First-principles data

Calculations on ordered HgS0.5Se0.5 (R-3m) with PBE yield a bulk modulus of 61 GPa.

Calculations on Eu3GeO5 (R3m) with PBE+U yield a maximum spin magnetic moment on a single atom of 6.730 μB.

With PBEsol, we obtain for MgHg3ZnTe5 (Imm2) (biaxially strained by +1.5% in the (100) plane) an E_strained − E_unstrained of 3.027 meV/atom and a direction-averaged in-plane stress σip (positive for tension) of 0.993 GPa.

With PBE, we obtain for ScAl4BN6 (P3m1) (on the lattice of GaAl4BN6) an average nearest-neighbor distance ⟨dNN⟩ of 1.814 angstrom and a mean distance between the scandium site and the 4 closest atoms of 2.010 angstrom.

With HSE06, we obtain for CuMnVF6 (P4_2nm) a magnetic moment per atom of 0.8 μB per atom.

Calculations on HfMoTi (Pnma) (at 10 GPa) with MACE-MPA-0 (machine-learned potential) yield a mean atomic volume of 17 A^3/atom.

With RPBE, we obtain for V2CO (P4/mmm) (remark: not the ground state; doubtful) a magnetic moment per atom of 0.2 μB per atom.

Calculations on BaSrHfTiO6 (F-43m) with PBEsol (remark: without LO-TO splitting) yield a highest-frequency Γ mode without LO–TO splitting of 815 cm^-1.

Calculations on ZrHfO4 (P-4m2) with PET-OMAD-S (machine-learned potential) yield a minimum optical phonon frequency ω_min at the Γ point (imaginary modes negative) of 99.43 cm^-1.

Calculations on NbWS3Se (P3m1) with GFN1-xTB (tight binding) yield a minimum optical phonon frequency ω_min at the Γ point (imaginary modes negative) of 12.70 cm^-1.

With PBE, we obtain for GeWO5 (I4mm) (remark: doubtful) an average electron effective mass of 1.12 m_0.

With HSE06, we obtain for an ultrathin sheet of BaSiCS (at the lattice parameters of PbSiCS) a computed lowest direct band-gap energy E_dir of 0.454 eV.

Calculations on PbHgTe2 (R-3m) with MACE-MPA-0 (machine-learned potential) (remark: without LO-TO splitting) yield a highest-frequency Γ mode without LO–TO splitting of 94 cm^-1.

Calculations on KLiTa2O6 (R3) (at 3 GPa) with LAK yield a computed band gap of 3.7 eV.

Calculations on YScO3 (R-3c) with r²SCAN yield a calculated density of 4.853 g/cm^3, an average nearest-neighbor distance ⟨dNN⟩ of 2.101 angstrom, a length of lattice vector a of 5.635 angstrom, a c of 13.58 angstrom and a mean distance between the yttrium site and the 3 closest atoms of 2.184 angstrom. Measurements on YScO3 (perovskite, Pnma) find a density of 4.931 g/cm³ (from unit-cell volume).

With WC, we obtain for ordered W0.6Mo0.4 (Fmmm) (biaxially strained by -2% in the (001) plane) an electronic DOS in a window of about ±0.2 eV centered on the Fermi energy of 0.536 states/eV per atom.

With TPSS, we obtain for Lu2BiAlO6 (I4/m) (remark: doubtful) a hole effective mass (harmonic mean over directions) of 2.450 m_0.

With r²SCAN, we obtain for an ultrathin sheet of FeBr2 (biaxial in-plane strain ε = +1%) an electronic DOS in a window of about ±0.2 eV centered on the Fermi energy of 0.916 states/eV per atom, a spin polarisation in the vicinity of the Fermi level of -100 %, a maximum spin magnetic moment on a single atom of 3.588 μB, an E_strained − E_unstrained of 1.199 meV/atom and an avg. in-plane σ2D (tension > 0) of 0.509 N/m.

Calculations on Ag (Fm-3m) with SevenNet-l3i5 (machine-learned potential) yield a mean atomic volume of 18 A^3/atom. When it is measured, the volume is 17.05 Å³/atom (293 K, diffraction).

Calculations on antiperovskite Na3OI ((001) in-plane biaxial strain of +2.4%, no out-of-plane cell relaxation) with PBE yield an average nearest-neighbor distance ⟨dNN⟩ of 2.597 angstrom, a shortest bond length from Na to its first coordination sphere of 2.369 angstrom and a maximum first-shell bond length around sodium of 2.426 angstrom.

Calculations on NaCuNb2O6 (R3) with SevenNet-l3i5 (machine-learned potential) yield a minimum optical phonon frequency ω_min at the Γ point (imaginary modes negative) of 63.18 cm^-1.

Calculations on Nb2C (P-3m1) (biaxially strained by +1% in the (0001) plane) with PBE yield an electronic DOS in a window of about ±0.2 eV centered on the Fermi energy of 0.514 states/eV per atom, an E_strained − E_unstrained of 4.158 meV/atom and a direction-averaged in-plane stress σip (positive for tension) of 4.471 GPa.

With PBE+U, we obtain for CdNi7O8 (Amm2) a length of lattice vector a of 4.277 angstrom, a cell parameter along the b axis of 6.944 angstrom and a c of 12.74 angstrom.

Calculations on IrAl (Pm-3m) (at the lattice parameters of NiAl) with WC yield an electronic DOS in a window of about ±0.2 eV centered on the Fermi energy of 0.183 states/eV per atom and a Fermi-surface average of vF of 5.716 10⁵ m/s.